Simulation summary

| Crystal | Space group | System | Method | Remark | Result | expt. |
|---|---|---|---|---|---|---|
| Cd6SSe2Te3 | Cm | -0.75% biaxial strain in the (001) plane | HSE06@PBE | - | calculated band gap 0.9 eV | - |
| Ag2PdPbO4 | I-4m2 | - | PBEsol | - | density 9.223 g cm⁻³; average nearest-neighbour interatomic distance 2.186 Å; lattice constant a 4.533 Å; average of the 2 shortest interatomic distances from the Pb site 2.346 Å | - |
| WSiC2 | P63mc | biaxially strained by +1.5% in the (0001) plane | PBE | without LO-TO splitting | highest Γ-point phonon frequency 725 cm⁻¹ | - |
| Mg2SnO4 | Pbam | - | PBE | - | transverse sound velocity vt of the polycrystalline aggregate 4.014 km s⁻¹; Debye temperature (elastic) 587.9 K | Mg2SnO4 (spinel, Fd-3m): transverse speed of sound = 3.91 km/s (polycrystal) |
| 4H-SiC | P63mc | under 6 GPa | PBEsol | - | V/N 10 A^3/atom | SiC (51-layer polytype, R3m) at ambient pressure: volume = 10.34 Å³/atom (diffraction) |
| Co2GaAl | P4/mmm | under uniaxial strain of +1% in the [110] direction | PET-OMat-S (machine-learned potential) | - | V/N 12 A^3/atom | - |
| RhCoPt2 | C2/m | - | r2SCAN | - | D(E) averaged from about 0.2 eV below to about 0.2 eV above EF 0.923 states/eV per atom; average electron speed at the Fermi level 3.950 10⁵ m/s; spin polarization near EF -33.19 %; maximum local spin moment 2.226 μB | - |
| GaInBN3 | P3m1 | - | PBE | - | me* 0.16 m0 | - |